First-principles data

GAM gives neutral V(P) (site 1 of 7) in In₃GaAl₃P₇ (Cm) (42-atom simulation cell) (remark: doubtful) a net spin magnetisation per cell of 1 μ_B.
DFT (r2SCAN) predicts that PbRu₂O₆ (P3̄1m) has an a of 5.266 Å and a c-axis length of 4.991 Å.
MS2 gives KB6 (Pm-3m) a DOS within ~0.4 eV of E_F of 0.173 states/eV per atom.
SCAN+rVV10 predicts that Pb(Bi) (next to 4 Se and 2 Te) in Bi₃TeSe₃ (P2₁/m) (on 1 of 12 sublattice sites) (remark: doubtful: it includes the strain energy of another functional's geometry) has a substitution energy E_sub of -0.68 eV.
GAM gives Na(Ca) (4-fold site) in Ca₃SnF₂ (Cmcm) (on 1 of 12 sublattice sites) (remark: doubtful: it includes the strain energy of another functional's geometry) a substitution energy E_sub of 0.86 eV.
hybrid DFT (HSE06) gives the (001) surface of LaPtGe2 (Cmcm) (6.6 Å film) (remark: doubtful: it includes the strain energy of another functional's geometry) a specific surface energy of 1.11 J/m^2.
DFT (r2SCAN) predicts that the (10-11) surface of AlB2-type VB2 (P6/mmm) (3.9 Å film) has a specific surface energy of 2.50 J/m^2.
DFT (r2SCAN) gives PbSn₄Se₅ (C2/m) a formation enthalpy of -0.46 eV atom⁻¹.
DFT (PBEsol) gives BeZn₂SSe₂ (Imm2) a bulk modulus K of 74 GPa.
BEEF-vdW predicts that V₁₀Si₆C (P3̄1m) has a DOS within ~0.4 eV of E_F of 0.720 states/eV per atom.
BEEF-vdW gives CdZn₄SeTe₄ (Imm2) a harmonic mean of the directional hole effective masses of 0.196 m0.
DFT (r2SCAN) gives Zr3In (P63/mmc) an a of 6.309 Å and a c-axis length of 10.37 Å.
DFT (PBEsol) gives neutral V(Pd) in Pd₃In (P6₃/mmc) (in the palladium-rich limit, using a cell of 24 atoms) a ΔE_f of 1.19 eV.
DFT (r2SCAN) predicts that neutral V(Se) (site 1 of 2) in Hg₃Zn₅S₆Se₂ (P3m1) (48-atom simulation cell) has a mean outward displacement of first-shell atoms from the defect site of -0.418 Å and a greatest distance moved by any host atom of 0.659 Å.
DFT (r2SCAN) gives RuCo₂Ni(112̄0) surface (R3m) (film 5.1 angstroms in thickness) a DOS within ~0.2 eV of E_F of 0.993 states/eV per atom, a spin polarisation near the Fermi level of -19.83 % and a highest spin moment of any atom of 2.098 μ_B.
hybrid DFT (HSE06) gives Pb(Li) in lithium manganese dioxide (Fddd) (on 1 of 8 sublattice sites) a theoretical largest eigenvalue gap in the neighborhood of the Fermi level of 1.957 eV, a theoretical HOMO-LUMO energy gap ΔE_HL of 1.957 eV and a net spin magnetisation per cell of 1 μ_B.
DFT (r2SCAN) gives rutile-type ZrO2 (P42/mnm) (remark: doubtful) an effective mass of electrons of 0.82 m0.
DFT (PBEsol) gives S(O) (next to 1 Mg and 2 Ni) in Mg₂Ni₃O₈ (C2/m) (on 1 of 16 sublattice sites) a substitution energy E_sub of 1.40 eV.
r2SCAN+D3(BJ) gives Hf₃VSe₆Te₂ (Pm) a cell volume per atom of 25.6 Å3/atom.
hybrid DFT (HSE06) gives CaRhSb₂(112̄0) surface (R3m) (film 8.5 angstroms in thickness) a theoretical VBM–CBM gap of 0.23 eV.
Experiment gives GaS (3-layer polytype, R-3m) a band gap of 2.55 eV (film, room-temperature photoluminescence). GW (G0W0@r2SCAN) predicts that Pb substituting for S in GaS (R-3m) (1 in 14) has a theoretical largest eigenvalue gap in the neighborhood of the Fermi level of 0.872 eV and a theoretical HOMO-LUMO energy gap ΔE_HL of 0.872 eV.
DFT (LDA) predicts that neutral Hᵢ in CaCuF₆ (R3̄) (32-atom supercell, referenced to the pure elements) (remark: doubtful: it includes the strain energy of another functional's geometry) has a ΔE_f of -3.62 eV.
DFT (r2SCAN) gives Hf₂Al (P6₃/mmc) a cell volume per atom of 19.7 Å3/atom.
hybrid DFT (HSE06) predicts that neutral V(Si) (site 4 of 4) in Ti₄RuNi₃Si₄ (Pm) (24-atom simulation cell) has a DOS within ~0.4 eV of E_F of 0.479 states/eV per atom.